DFT results

Task: estimate the DFT (r2SCAN) result for F6NaP in P4_2/mcm, tetragonal.
Answer: volume 11.6 Å³/atom
Experimentally, F6NaP (Fm-3m) has a volume of 13.79 Å³/atom (diffraction).

Task: estimate the rev-vdW-DF2 result for LiBH4 in Pnma.
Answer: density 0.72 g/cm³ and energy above competing phases -55 meV/atom
When it is measured, the density is 660 kg/m³, or 0.66 g/cm³ (298 K).

Q: What does r²SCAN+rVV10 give for AcKS2Te4Th in I4mm, tetragonal?
A: The net magnetic moment is 0.00 μB/atom.

Task: estimate the r²SCAN+rVV10 result for IInLi in P4/nmm, tetragonal.
Answer: least plasma energy over polarisations 0.00 eV, share of sunlight that a flat surface absorbs 42 %, plasmonic quality −ε1/ε2 at 633 nm 0.00, reflectance at 633 nm 46 %, contrast of the reflectance between polarisations at 633 nm 8 points and transmittance of daylight through a film 10 nm thick 26 %

Task: estimate the r²SCAN+rVV10 result for Na2TiSe2S in Imm2.
Answer: net magnetic moment 0.00 μB/atom

Q: What does r²SCAN+rVV10 give for Li2Mg2O5 in P-3m1, trigonal?
A: The formation energy is -1.88 eV/atom.

Q: What does DFT (r2SCAN) give for Cl2KTl in Fm-3m, cubic?
A: The density is 4.71 g/cm³, the energy above competing phases is 30 meV/atom and the cohesive energy is 3.06 eV/atom.

Task: estimate the DFT (r2SCAN) result for LiPSn in R3m, rhombohedral.
Answer: density 3.57 g/cm³ and cohesive energy 3.12 eV/atom

Q: What does HSE06+D3 give for Al2S2Se in I4_1md, tetragonal?
A: The net magnetic moment is 0.00 μB/atom.

Q: What does DFT (PBEsol) give for AlLi2Sb in F-43m, cubic?
A: The formation energy is -0.14 eV/atom.

Task: estimate the DFT (PBEsol) result for NNiSr in P4_2/mmc, tetragonal.
Answer: phonon-limited resistivity at 300 K along the best direction 3.22 μΩ cm, ratio of the highest to the lowest resistivity by direction 33.08, phonon-limited resistivity at 77 K by Ziman's formula 0.51 μΩ cm, rise of the phonon-limited resistivity with temperature at 300 K 0.44 % per K, Drude lifetime of the electrons at 300 K 73.3 fs and plasma energy in PBEsol 3.75 eV

Q: What does r²SCAN+rVV10 give for GaO6Sb2Sc in R3, rhombohedral?
A: The formation energy is -2.19 eV/atom.

Task: estimate the r²SCAN+rVV10 result for RaZn2As2 in I4/mmm.
Answer: mean electron effective mass 0.25 m_e

Task: estimate the r²SCAN+rVV10 result for C4N4PbRu in P2_1, monoclinic (remark: without LO-TO splitting).
Answer: highest zone-center phonon frequency 2247 cm-1

Task: estimate the DFT (r2SCAN) result for BeIr2Li in P-6m2, hexagonal.
Answer: net magnetic moment 0.00 μB/atom

Q: What does DFT (r2SCAN) give for CaCdAsH in P3m1?
A: The net magnetic moment is 0.00 μB/atom.